First-principles data

We ran MACE-MPA-0 (machine-learned potential) on orthorhombic NbTaN2 (Amm2, no. 38) and found that its volume is 10.8 Å³ per atom.
We ran DFT (PBE) on zinc-blende CdSe (F-43m) and found that its volume is 29.4 Å³ per atom. Experimentally, CdSe (P63mc) has a volume of 28.05 Å³/atom (diffraction).
We ran MACE-MPA-0 (machine-learned potential) on monoclinic SrBaSb4O12 (P2/m, no. 10) and found that its volume is 15.7 Å³ per atom.
When tetragonal silicon(IV) oxide (I41/amd, no. 141) is calculated with DFT (PBEsol), the volume is 8.6 Å³ per atom. As measured, SiO2 (P3121) has a volume of 12.58 Å³/atom (diffraction).
We ran rev-vdW-DF2 on GeBi2S2Te2 (R3m) and found that its volume is 27.5 Å³ per atom.
We ran MACE-MPA-0 (machine-learned potential) on trigonal In2Au3 (P-3m1, no. 164) (-1% equibiaxial strain in (0001)) and found that its volume is 21.9 Å³ per atom.
We ran AM05 on titanium(IV) oxide(B) (+1.2% [001] uniaxial strain) and found that its volume is 12.0 Å³ per atom. When unstrained TiO2 (P42/mnm) is measured, the volume is 10.38 Å³/atom (diffraction).
When Ru2CoNiSi8 (R3m) is calculated with vdW-DF-C09, the volume is 14.1 Å³ per atom.